Calculated properties

1. ordered Ti2Mo0.5W0.5Al3 (C2/m), uniaxially strained by -0.8% along [010]: r2SCAN meta-GGA computed energy band gap 0.0 eV
2. Ba2ZnWO6 (Fm-3m), +2.4% biaxial strain in the (110) plane: r2SCAN meta-GGA cell volume per atom 14 Å^3/atom; vs lab value: unstrained Ba2ZnWO6 (Fm-3m): volume 13.37 Å³/atom (diffraction)
3. gallium mononitride (GaN) (P4_2/mnm), at a pressure of 12 GPa: r2SCAN meta-GGA cell volume per atom 11 Å^3/atom; vs lab value: GaN (P63mc) at ambient pressure: volume 11.52 Å³/atom (diffraction)
4. anti-ThCr2Si2-type Gd2BiO2, biaxially strained by +2% in the (001) plane: DFT (PBEsol) lowest q = 0 optical phonon frequency ν_opt (minus sign if imaginary) 53.06 cm-1
5. CaHg2Zn2S5 (R3m): PET-MAD-S 1.6 (machine-learned potential) formation energy from the elements -0.9 eV per atom
6. 15R-ZnS (R3m), +1.6% biaxial strain in the (0001) plane, other dimensions held: r2SCANh computed energy band gap 3.3 eV; vs lab value: unstrained ZnS (sphalerite, F-43m): band gap 3.6 eV (at Γ)
7. IrCuAl4 (C2/m): r2SCAN meta-GGA formation energy from the elements -0.4 eV per atom
8. ordered Zn0.5Cd0.5N6 (P1): r2SCAN+D3(BJ)-ATM one-third of the trace of the high-frequency dielectric tensor 2.931, direction-averaged n(0) 1.712
9. ordered In0.5Ga2.5BSb4 (R3m), -3% [11-20] uniaxial strain, lateral dimensions fixed: HISS computed energy band gap 0.0 eV
10. Cu2ZnSiS2Se2 (Fmm2): r2SCAN+D3(BJ)-ATM harmonic mean of the directional hole effective masses 0.466 m_e
11. Cs2PbZn2S4 (C2/m): BLYP effective mass of electrons 0.48 m_e
12. Ge3Se (Cmcm): HSEsol cell volume per atom 20 Å^3/atom